First-principles data

Calculations on BaNi3 in R-3m (+1% uniaxial strain along [0001]) with DFT (r2SCAN) yield a mean lateral strain ε_lat of -0.082 %.
With DFT (PBEsol), we obtain for CaSr2Sb2 in P-3m1 (remark: doubtful) a static dielectric constant κ of 18.1.
With HSE12s, we obtain for HfMnAu4 in P4/mmm a net spin moment of 0.74 Bohr magnetons per atom.
Calculations on ordered Mg0.5Zn0.5Rh in Fm-3m with rMS-RPBEl yield a volume of 14.1 Å3/atom.
With DFT (r2SCAN), we obtain for Sc2IrSn in P4/mmm a ρλ along the c-axis of 12.71 10⁻¹⁶ Ω m².
With r²SCAN+SOC, we obtain for AgCuHgSnS4 in I-4 a volume of 22.9 Å3/atom.
With optB86b-vdW, we obtain for NbS2 in P63/mmc a N(E) within ~0.4 eV of E_F of 0.605 states/eV per atom.
With PET-OMAD-S (machine-learned potential), we obtain for KMg4SbBi2 in P4/mmm (+0.8% uniaxial strain along [001]) a volume of 30.6 Å3/atom.
Calculations on SnNbGe2 in Pmc21 with DFT (r2SCAN) yield a ρ of 7.562 g/cm³, a nearest-neighbor distance averaged over all atoms of 2.637 Å, an a of 3.871 Å, a unit cell dimension b of 5.690 Å, a lattice parameter c of 7.116 Å and a Nb-site bond length averaged over the 4 nearest neighbours of 2.745 Å.
Calculations on BaCd2 in Fd-3m with DFT (r2SCAN) yield an electron-phonon interaction constant lambda of 1.380 and a mean free path of electrons at room temperature of 1.583 nm.
With DFT (PBEsol), we obtain for Sc4Fe3RuIn4 in Imm2 a volume of 17.3 Å3/atom.
Calculations on MgZn2Se3 in Pmn21 with DFT (r2SCAN) yield an E_form of -1.04 eV/atom.
Calculations on Fr2AgCl5 in P4/mmm with hybrid DFT (HSE06) (remark: doubtful: it relaxed to a cell whose proportions differ from the given one's by over 8%) yield a B_0 of 10 GPa.
With r²SCAN+rVV10, we obtain for CaIn2Zn2 in Fmmm a N(E) within ~0.4 eV of E_F of 0.361 states/eV per atom.
With DFT (r2SCAN), we obtain for Ir4PdAuZn6 in I4/mmm (-1% uniaxial strain along [001]) a mean lateral strain ε_lat of 0.382 %.
Calculations on AcLuO2Se in C2/m with SG4 yield an effective mass of electrons of 0.39 mₑ.
Calculations on Cs2MnCl5Br in I4mm with DFT (PBEsol) yield a lowest zone-center optical phonon frequency (negative if imaginary) of 47.30 cm-1.
Calculations on GaCl in Cmcm with HSE06+D3(BJ) (remark: doubtful: it relaxed to a cell whose proportions differ from the given one's by over 8%) yield a calculated bandgap energy of 1.37 eV.
With DFT (PBEsol), we obtain for open-framework Si (Si24) (+1.12% shear strain between [010] and [001]) an elastic strain energy of 0.283 meV/atom and a σ_shear of 0.376 GPa.
With DFT-LDA, we obtain for Cu2GeS2Te in Cm a volume of 19.9 Å3/atom.
With PET-OMAD-S (machine-learned potential), we obtain for NiAs-type SnCu in P63/mmc a lowest zone-center optical phonon frequency (negative if imaginary) of 116.5 cm-1.
With DFT (PBEsol), we obtain for Rb4HgP2 in R-3m a volume of 38.8 Å3/atom.
With DFT (r2SCAN), we obtain for Sb3GaN4 in P3m1 a ρ of 6.572 g/cm³, a nearest-neighbor distance averaged over all atoms of 2.090 Å, an a of 3.448 Å, a lattice parameter c of 12.05 Å and a Sb-site bond length averaged over the 4 nearest neighbours of 2.384 Å.
With DFT (PBEsol), we obtain for Ba3Sn2O7 in Cmmm an effective mass of electrons of 0.30 mₑ.
With r²SCAN+SOC, we obtain for BaAgAuS2 in Cmme an orientationally averaged effective hole mass (harmonic average) of 0.382 mₑ.
With HSE06+D3, we obtain for AsOF in P-1 (at 2 GPa) a volume of 14.4 Å3/atom.
Calculations on FeB in Cmcm (+4.5% shear strain between [100] and [001]) with rVV10+SOC yield a net spin moment of 0.72 Bohr magnetons per atom. In the lab, unstrained FeB (Pnma) shows a saturation moment per atom of 0.549 μB (powder, magnetometry).
Calculations on ordered Ba0.5Sr0.5ZnGe in P-3m1 with DFT (r2SCAN) yield a volume of 26.0 Å3/atom.
Calculations on Mg2SO in Cmmm with r²SCAN+D3(BJ) yield a mean electronic dielectric constant ε_∞ of 3.424 and a n_avg (long-wavelength limit, mean over directions) of 1.850.
With DFT (PBEsol), we obtain for As2OSeS in P1 an E_form of -0.45 eV/atom.
Calculations on MnSn2 in I4/mcm with DFT (r2SCAN) yield a volume of 21.5 Å3/atom. In the lab, it shows a volume of 19.94 Å³/atom (157 K, diffraction).
Calculations on Lu3N2 in P-3m1 (on the lattice of Sc3N2) with mBEEF yield a calculated bandgap energy of 0.00 eV.